Computed values

Measurements on Bi4Ge3O12 (I-43d) find a band gap of 4.1 eV (eulytite, 298 K, approximate value).
Task: estimate the G0W0 from PBE result for BGO (bismuth orthogermanate) (on the r2SCAN structure).
Answer: computed least direct gap 5.38 eV

Task: estimate the revPBE+D3 result for Nb2SnC MAX phase [P63/mmc].
Answer: volume 15.3 Å³ per atom

Q: What does LAK give for cubic Laves phase HfV2?
A: The formation energy is 0.02 eV per atom.

Q: What does BLYP give for lawsonite (CaAl2Si2O7(OH)2·H2O) [Cmcm]?
A: The computed least direct gap is 5.13 eV.

Experimentally, HgCl (I4/mmm) has a formation enthalpy of -264.2 kJ/mol for Hg2Cl2 (298 K).
Task: estimate the r2SCANh result for calomel (mercury monochloride).
Answer: formation energy -0.73 eV per atom

Measurements on K2SO4 (Pnma) find a highest zone-centre phonon of 1146 cm⁻¹ (powder, Raman).
Task: estimate the AM05 result for beta-dipotassium sulfate (remark: without LO-TO splitting).
Answer: highest zone-center phonon 1145 cm⁻¹

Experiment gives Ca3Cr2Si3O12 (Ia-3d) a shear modulus of 92 GPa (uvarovite, garnet, single crystal, 298 K), a C11 of 304 GPa (uvarovite, garnet, single crystal, 298 K) and a C12 of 91 GPa (uvarovite, garnet, single crystal, 298 K).
Q: What does r2SCANh give for Ca3Cr2Si3O12 [Ia-3d]?
A: The isotropic shear modulus is 98.7 GPa, the isotropic Young's modulus is 247 GPa, the isotropic Poisson's ratio is 0.251, the elastic constant C11 is 320 GPa, the elastic constant C12 is 88.6 GPa and the elastic constant C13 is 88.6 GPa.

Measurements on LuFe2 (Fd-3m) find an ordered moment of 1.67 μB (for Fe, polarized neutron scattering).
Q: What does DFT-PBEsol give for C15 LuFe2?
A: The spin moment of Lu is 0.21 μB and the spin moment of Fe is 1.63 μB.

In experiments on Cu2MgSiS4 (Pmn21), a = 7.563, b = 6.448, c = 6.179 Å (293 K, diffraction, on the paper's own axes).
Q: What does HSEsol give for wurtz-stannite Cu2MgSiS4?
A: The lattice constant a is 7.519 Å, the lattice constant b is 6.381 Å and the lattice constant c is 6.139 Å.

Q: What does DFT-HSE06 give for K2EuGeSe5 [P2_1/c]?
A: The magnetic moment is 0.78 μB per atom.

In experiments on Na3AlF6 (P21/c), the static permittivity is 6 (bulk value).
Task: estimate the HSEsol result for cryolite (sodium aluminum hexafluoride).
Answer: static dielectric constant 6.6

As measured, RbCl (Fm-3m) has a longitudinal speed of sound of 3.07 km/s (rock salt, 298 K, Hill average from single-crystal stiffnesses, ultrasonic pulse), a transverse speed of sound of 1.66 km/s (at 298 K) and a Debye temperature of 166.9 K (rock salt, 300 K, from elastic constants, Hill average of single-crystal elastic constants, resonance).
Task: estimate the DFT (LDA) result for rock salt rubidium chloride.
Answer: longitudinal speed of sound 3.36 km/s, transverse speed of sound 1.78 km/s and Debye temperature 173 K

Q: What does BLYP give for BaTm2ZnO5 [Pnma]?
A: The formation energy is -3.00 eV per atom.

Experiment gives ZrCoSb (F-43m) a Young's modulus of 207 GPa (sound velocities).
Task: estimate the DFT-HSE06 result for half-Heusler ZrCoSb.
Answer: isotropic shear modulus 90.5 GPa, isotropic Young's modulus 227 GPa, isotropic Poisson's ratio 0.253, elastic constant C11 307 GPa, elastic constant C12 76.6 GPa and elastic constant C13 76.6 GPa

Task: estimate the B3LYP result for barium zinc diphosphate [P-1].
Answer: electronic permittivity 2.66

Task: estimate the revPBE result for CuF [F-43m].
Answer: formation energy -0.72 eV per atom

Task: estimate the optB88-vdW result for Gd(NO3)(OH)2 [P2_1].
Answer: computed band gap 3.28 eV

Q: What does vdW-DF3-opt2 give for CdI2-type titanium(IV) telluride?
A: The magnetic moment is 0.00 μB per atom.

When AlN (P63mc) is measured, the C33 is 389 GPa, the C44 is 124.6 GPa (single crystal, ultrasonic pulse-echo) and the C66 is 130 GPa.
Q: What does DFT (LDA) give for aluminium nitride?
A: The elastic constant C33 is 370 GPa, the elastic constant C44 is 116 GPa and the elastic constant C66 is 126 GPa.

Experimentally, CuInS2 (I-42d) has a = 5.52 Å (298 K).
Task: estimate the DFT (LDA) result for chalcopyrite CuInS2 [I-42d].
Answer: lattice constant a 5.427 Å and lattice constant c 10.927 Å

Task: estimate the HSEsol result for tricesium arsenide [P6_3cm].
Answer: computed least direct gap 0.56 eV

In experiments on Al (Fm-3m), the volume is 16.60 Å³/atom (diffraction).
Q: What does revTPSS give for aluminium?
A: The volume is 16.1 Å³ per atom.

Task: estimate the DFT-HSE06 result for monazite-type strontium selenate (on the r2SCAN structure).
Answer: computed band gap 5.95 eV

Q: What does revPBE give for Sc5Ge3 [P6_3/mcm]?
A: The volume is 20.7 Å³ per atom.

Task: estimate the r2SCAN0 result for Ba(N3)2 [P21/m].
Answer: electronic permittivity 2.82

Experimentally, CaSi2B2O8 (Pnma) has a static permittivity of 6.74 (by parallel-plate capacitance, on a single crystal).
Task: estimate the revPBE result for danburite (CaSi2B2O8).
Answer: static dielectric constant 8.2

Q: What does r2SCAN+D4 give for Bi2CdS4 [C2/m]?
A: The formation energy is -0.55 eV per atom.

As measured, Ba2YInTe5 (Cmc21) has a band gap of 1.36 eV (powder, diffuse reflectance).
Task: estimate the PBE0 result for Ba2YInTe5 [Cmc21].
Answer: computed least direct gap 2.10 eV

In experiments on ZnS (phase not stated), the formation enthalpy is -205.6 kJ/mol, or -1.065 eV/atom (298 K).
Task: estimate the DFT-HSE06 result for wurtzite zinc monosulfide [P6_3mc].
Answer: formation energy -0.96 eV per atom

Experimentally, CuF2 (P21/c) has an ordered moment of 0.75 μB (for Cu, at 1.9 K, by neutron diffraction, on a powder).
Q: What does PBE+D3 give for monoclinic copper difluoride [P2_1/c]?
A: The spin moment of Cu is 0.62 μB.

Q: What does HSE06+D3 give for BiSbTeSe2 [R3m]?
A: The formation energy is -0.31 eV per atom.

Q: What does HSEsol give for pyrite-type manganese ditelluride?
A: The computed band gap is 0.53 eV.